First-principles data

Compound & Space group & measured & Functional & Cell volume per atom [A^3/atom] \\
\hline
La1 P1 Pt1 & P2₁3 & - & r2SCAN meta-GGA & 22 \\
NaAg5Si3O9 & P21/c & - & r2SCAN meta-GGA & 14 \\
N1 O3 S4 Ta1 Zr3 & P2₁ & - & r2SCAN meta-GGA & 15 \\
cadmium diphosphide (CdP₂) & I4₁22 & CdP2 (Pna21): volume = 23.07 Å³/atom (diffraction) & r2SCAN+rVV10 & 22 \\
Ba1 Bi4 Cu3 La1 Th1 & Cc & - & r2SCAN+rVV10 & 26 \\
K1 Sb1 Sn1 & P6₃mc & volume = 35.89 Å³/atom (diffraction) & HSE06 hybrid DFT & 37 \\
thionyl fluoride (SOF₂) & P2₁2₁2₁ & - & optB86b-vdW & 16 \\
Mg2W3O8 & Cm & - & r2SCAN meta-GGA & 11 \\
H4 Mg3 O1 & P3m1 & - & r2SCAN meta-GGA & 11 \\
Li4 Mo1 O5 & Cc & Li4 Mo1 O5 (P-1): volume = 8.91 Å³/atom (diffraction) & r2SCAN+U & 9 \\
C3 Ca1 K4 N6 & R-3m & - & r2SCAN meta-GGA & 16 \\
ordered CdGeTe₁.₅Se₀.₅ & R3m & - & r2SCAN+rVV10 & 29 \\